Calculated properties

Q: What does PBE0 give for orthorhombic zinc germanium dinitride?
A: The lattice constant a is 5.450 Å, the lattice constant b is 6.434 Å and the c lattice constant is 5.182 Å.
Experiment gives it a = 6.44, b = 5.467, c = 5.191 Å (ordered orthorhombic, wurtzite-derived, Pna21 setting, x-ray diffraction, on the paper's own axes).

Task: estimate the rev-vdW-DF2 result for ZnHoCsTe3 (Cmcm).
Answer: lattice constant a 4.372 Å, lattice constant b 16.721 Å and c lattice constant 11.564 Å
Experiment gives it a = 4.376, b = 16.721, c = 11.582 Å (153 K, diffraction, on the paper's own axes).

Q: What does r2SCANh give for hexagonal close-packed zirconium?
A: The lattice constant a is 3.251 Å and the c lattice constant is 5.150 Å.
Measurements on Zr (P63/mmc) find a = 3.23, c = 5.14 Å (hcp, 298 K).

Task: estimate the vdW-DF3-opt2 result for cubic perovskite TlMnCl3 (Pm-3m).
Answer: lattice constant a 4.952 Å
Experimentally, it has a = 5.02 Å (G0, cubic perovskite, 330 K).